Computed values

## HfV2CN2 [I4mm, No. 107]
optPBE-vdW results
mean atomic volume: 10.2 Å^3/atom

## LaYV2O8 [I-4]
rSCAN results
remark: doubtful: it includes the strain energy of another functional's geometry
E_form: -3.24 eV per atom

## ordered CdBeS1.5Se0.5 [R3m, No. 160]
PBEsol results
remark: without LO-TO splitting
maximum zone-center phonon frequency (no LO-TO splitting): 611 cm^-1

## Ba-Pt-Ga-Sn compound BaPtGaSn2 [Imm2, No. 44]
r2SCAN+SOC results
remark: doubtful: it includes the strain energy of another functional's geometry
E_form: -0.71 eV per atom

## PbZrP2O8 [P-3m1]
r2SCAN results
lowest zone-centre optic mode frequency (negative when imaginary): -68.35 cm^-1

## HfZr2NbN4 [P3m1]
N12 results
calculated VBM–CBM gap: 0.00 eV

## ε-InSe, uniaxial strain ∥ [11-20]: +0.5%
MACE-MPA-0+D3(BJ) (machine-learned potential) results
lowest zone-centre optic mode frequency (negative when imaginary): 16.89 cm^-1

## ordered ZnS0.5Se0.25Te0.25 [Pm, No. 6]
Stillinger-Weber (force field) results
remark: without LO-TO splitting
maximum zone-center phonon frequency (no LO-TO splitting): 436 cm^-1

## wolframite-type GaTaO4, -2.4% (001) biaxial strain
B3LYP results
mean atomic volume: 10.6 Å^3/atom

## wurtzite GaN [P63mc]
HSE06 results
calculated min. direct gap: 3.199 eV
expt.: band gap 3.4 eV (wurtzite, at Γ)

## ordered GeS0.6Se0.4 [R-3m, No. 166]
PBEsol results
mean atomic volume: 20.0 Å^3/atom

## Ba-Au compound BaAu2 [P6/mmm, No. 191]
HSEsol results
mean atomic volume: 27.4 Å^3/atom
expt.: volume 27.44 Å³/atom (diffraction)

## hafnium aluminum carbide Hf2AlC [R-3m, No. 166]
r2SCAN results
phonon contribution to the basal-plane electrical resistivity at 300 K: 12.78 μΩ-cm
phonon-limited resistivity along the c axis at 300 K: 59.29 μΩ-cm
EPC constant λ: 0.283
300 K electron mean free path: 11.25 nm

## Sn3Ge3S3Te2Se [Cm, No. 8]
PBEsol results
G_VRH: 27.19 GPa
isotropic Young's modulus in the Voigt–Reuss–Hill (VRH) scheme: 67.73 GPa
Γ-point frequency of the computational cell's topmost phonon branch: 201.5 cm^-1
mixing energy relative to SnGeSTe and SnGeSSe in the R3m structure: 2.981 meV/atom
ν_VRH: 0.246
isotropic aggregate VP: 3.760 km s⁻¹

## TaNi2Si2 [I4/mmm], at 10 GPa
r2SCAN results
a-axis lattice constant: 3.521 Å
lattice parameter c: 9.787 Å
ρ_calc: 9.705 g/cm^3
average nearest-neighbor distance ⟨dNN⟩: 2.307 Å
average of the 16 shortest interatomic distances from the Ta site: 2.873 Å

## Sc4SiO8 [C2/m]
SevenNet-l3i5 (machine-learned potential) results
remark: without LO-TO splitting
maximum zone-center phonon frequency (no LO-TO splitting): 856 cm^-1